Within DFT-LDA, ScLaBiAlO<sub>6</sub> (R3) is found to have an elastic modulus C<sub>33</sub> of 224.9 GPa, an elastic modulus C<sub>44</sub> of 91.77 GPa, a largest normal-mode wavenumber at the simulation cell's Brillouin-zone center of 735.8 cm-1, an alloy formation enthalpy from the R3 parent compounds ScBi<sub>2</sub>AlO<sub>6</sub> and ScLa<sub>2</sub>AlO<sub>6</sub> of 9.063 meV/atom, a ν (Hill average) of 0.274 and a polycrystalline longitudinal sound velocity of 6.114 km/s.
Within PBEsol+D3, ordered GaP<sub>0.4</sub>As<sub>0.6</sub> (Imm2) (remark: doubtful: it includes the strain energy of another functional's geometry) is found to have an enthalpy of formation of -0.34 eV/atom.
A two-dimensional (2D) nanosheet of ordered Mo<sub>0.25</sub>W<sub>0.75</sub>S<sub>2</sub> (R3m) (2 layers) was studied in r²SCAN+D3(BJ) (remark: doubtful), where its E<sub>vac</sub> − E<sub>VBM</sub> equals 5.48 eV.
L12 TiCo<sub>3</sub> was studied in PET-OMat-S (machine-learned potential), where its atomic volume equals 11.4 Å³/atom. Experimentally, it has a volume of 11.38 Å³/atom (diffraction).
The (11-20) surface of LaAgF4 (R-3m) (4.1 Å film) was studied in PBEsol+D3(BJ), where its E<sub>vac</sub> − E<sub>VBM</sub> equals 6.69 eV.
Sn<sub>5</sub>SiGe<sub>6</sub> (P31m) was studied in PET-OMAD-S (machine-learned potential), where its polycrystalline longitudinal sound velocity equals 4.021 km/s, its transverse sound velocity v<sub>t</sub> of the polycrystalline aggregate equals 2.203 km/s and its elastic Debye temperature θ<sub>D</sub> equals 243.4 K.
A (110) slab of GaAs (4.0 Å film) was studied in HSE06@PBE, where its calculated direct gap E<sub>g</sub>,dir equals 2.402 eV. As measured, bulk GaAs (F-43m) has a band gap of 1.4 eV (300 K).
Within DFT (PBEsol), the point defect P<sub>Se</sub> in ZrSiSe (P4/nmm) (1 in 8) is found to have a calculated gap between the highest occupied and lowest unoccupied levels of 0.000 eV.
A (110) slab of chalcopyrite AgGaSe<sub>2</sub> (I-42d) (4.2 Å film) was studied in DFT (PBEsol), where its E<sub>vac</sub> − E<sub>VBM</sub> equals 6.01 eV.
Within DFT (PBEsol), NaSr2O6Cl (Fm-3m) is found to have a lattice parameter a of 7.728 Å.
Within PBE+D3(BJ), a two-dimensional (2D) nanosheet of Sb<sub>2</sub>Te<sub>3</sub> (Pnma) (2 layers) is found to have an E<sub>vac</sub> − E<sub>VBM</sub> of 4.60 eV.
Within DFT (PBE), the (11-20) surface of InAlPAs (R3m) (6.1 Å film) is found to have an E<sub>vac</sub> − E<sub>VBM</sub> of 5.43 eV.
Within rVV10, a neutral Cu interstitial in orthorhombic PdSe2 (Pbca) (24-atom cell, Se-rich) is found to have an E<sub>f</sub> of 1.05 eV.
A (110) slab of tetragonal SrC<sub>2</sub> (14.6 Å film) was studied in r2SCAN meta-GGA, where its E<sub>vac</sub> − E<sub>VBM</sub> equals 4.84 eV.
A two-dimensional (2D) nanosheet of BiSb<sub>3</sub>Te<sub>6</sub> (Cm) (1 layer) was studied in PBE+D4, where its E<sub>vac</sub> − E<sub>VBM</sub> equals 4.19 eV.
Within DFT (PBEsol), a (010) slab of GeSi<sub>2</sub>N<sub>4</sub> (P2<sub>1</sub>/m) (5.9 Å film) is found to have a conduction band minimum below the vacuum level of 4.46 eV.